Computed values

hexagonal LaCl3 by r2SCAN+rVV10 → atomic volume 26 Å³/atom
Al2IrMg (space group Cmcm) by DFT (PBEsol) → atomic volume 17 Å³/atom
HfSeS (space group P-3m1) by r2SCAN+D4 → atomic volume 24 Å³/atom
NbCd2AgF6 (space group R-3) by vdW-DF3-opt2 → atomic volume 16 Å³/atom
Zn4NaAs3 (space group R-3m) by r2SCAN meta-GGA → atomic volume 20 Å³/atom [observed: volume = 20.61 Å³/atom (200 K, diffraction)]
NbTaO4Br2 (space group Amm2) by HSE06+D3 → atomic volume 17 Å³/atom
InTe (space group Pm-3m) by r2SCAN meta-GGA → atomic volume 29 Å³/atom [observed: InTe (Fm-3m): volume = 29.22 Å³/atom (diffraction)]
RhSbAs (space group P2_1/c) by r2SCAN meta-GGA → atomic volume 20 Å³/atom
AuCa3Na2Sb3 (space group Amm2) by LAK → atomic volume 28 Å³/atom
Sn3AuSb6 (space group R-3m) by r2SCAN meta-GGA → atomic volume 28 Å³/atom
BiTaO4 (space group P2/c) by r2SCAN meta-GGA → atomic volume 13 Å³/atom [observed: BiTaO4 (Pnna): volume = 13.72 Å³/atom (diffraction)]
Al2OsTc (space group P4/mmm) by r2SCAN meta-GGA → atomic volume 14 Å³/atom